hybrid DFT (HSE06) gives monoclinic CsFe$_2$PdCl$_8$ (C2/m, monoclinic) a max abs(m) in Fe atomic spheres of 3.89 μB, a max abs(m) in Pd atomic spheres of 0.58 μB and a max abs(m) in Cl atomic spheres of 0.14 μB.
hybrid DFT (HSE06) gives monoclinic Bi$_2$NiMnO$_6$ (P2$_1$/c, monoclinic) a max abs(m) in Mn atomic spheres of 2.72 μB and a max abs(m) in Ni atomic spheres of 1.69 μB.
hybrid DFT (HSE06) gives tetragonal FeAl$_2$O$_4$ (I4$_1$/amd, tetragonal) a max abs(m) in Fe atomic spheres of 3.32 μB.
hybrid DFT (HSE06) gives tetragonal Rb$_2$NaVOF$_5$ (I4mm, tetragonal) a max abs(m) in V atomic spheres of 0.74 μB.
hybrid DFT (HSE06) predicts that trigonal CsMnPuI$_6$ (P312, trigonal) has a max abs(m) in Pu atomic spheres of 4.90 μB and a max abs(m) in Mn atomic spheres of 4.63 μB.
In the lab, Sr(VO)2(PO4)2 (Fdd2) shows an ordered moment of 0.9 μB (powder, for V, 1.8 K, saturation magnetization per V). hybrid DFT (HSE06) gives orthorhombic Sr(VO)$_2$(PO$_4$)$_2$ (Fdd2, orthorhombic) a max abs(m) in V atomic spheres of 0.74 μB and a max abs(m) in O atomic spheres of 0.12 μB.
hybrid DFT (HSE06) predicts that monoclinic CaBeOsO$_5$ (C2/c, monoclinic) has a max abs(m) in Os atomic spheres of 0.86 μB and a max abs(m) in O atomic spheres of 0.11 μB.
hybrid DFT (HSE06) predicts that triclinic Sr$_{12}$Fe$_8$O$_{27}$ (P$\bar{1}$, triclinic) has a max abs(m) in Fe atomic spheres of 3.67 μB and a max abs(m) in O atomic spheres of 0.26 μB.
hybrid DFT (HSE06) predicts that trigonal Tl$_3$InCr$_2$Cl$_9$ (P$\bar{3}$m1, trigonal) has a max abs(m) in Cr atomic spheres of 3.61 μB.
hybrid DFT (HSE06) gives monoclinic ZnNiGe$_2$O$_6$ (P2$_1$/c, monoclinic) a max abs(m) in Ni atomic spheres of 1.73 μB.
hybrid DFT (HSE06) predicts that monoclinic Sr$_3$Sn$_2$VO$_9$ (C2/m, monoclinic) has a max abs(m) in V atomic spheres of 0.78 μB.
hybrid DFT (HSE06) gives hexagonal Sr$_5$Cr$_3$O$_{12}$F (P6$_3$, hexagonal) a max abs(m) in Cr atomic spheres of 0.77 μB.